Computed values

When NiAg3 [P-6m2] is calculated with GGA-PBEsol, the stiffness matrix element C13 is 84.73 GPa, the stiffness matrix element C33 is 221.3 GPa, the stiffness matrix element C44 is 32.09 GPa, the polarization-averaged intraband plasma energy is 5.975 eV, the bare in-plane plasma frequency ωp,ab is 6.241 eV and the c-axis Drude plasma frequency is 5.404 eV.
When cubic scandium nitride is calculated with GGA-PBE, the cell volume per atom is 11.5 Å³ per atom. When it is measured, the volume is 11.46 Å³/atom (diffraction).
When cubic GaB3As4 [No. 215] is calculated with GGA-PBEsol, the ω_max(Γ) of the simulation cell is 637.8 cm-1 and the mixing energy relative to GaAs and BAs in the F-43m structure is 184.1 meV per atom.
We ran r²SCAN on copper (uniaxial strain ∥ [111]: +3%) and found that its computed bandgap is 0.00 eV. Experimentally, unstrained Cu (Fm-3m) has a band gap of 0 eV (a metal, no gap).
We ran LDA (VWN) on cuprite (cuprous oxide) and found that its conduction-band effective mass is 0.95 m_0. Experimentally, it has an electron mass of 0.96 m_e.
We ran r²SCAN on Pt2Si [I4/mmm] (remark: without LO-TO splitting) and found that its highest optical phonon frequency at Γ is 333 cm-1.
We ran PET-OMAD-S (machine-learned potential) on rhombohedral VTa2B6 [No. 166] and found that its cell volume per atom is 8.6 Å³ per atom.
When cubic lithium barium fluoride [No. 221] is calculated with GGA-PBEsol, the lowest ω_opt(Γ) (< 0 if imaginary) is 128.7 cm-1, the isotropic average of the lattice thermal conductivity tensor at 300 K is 2.762 W/(m K) and the lattice thermal conductivity (κxx + κyy + κzz)/3 at 300 K with one isotope per element is 2.771 W/(m K).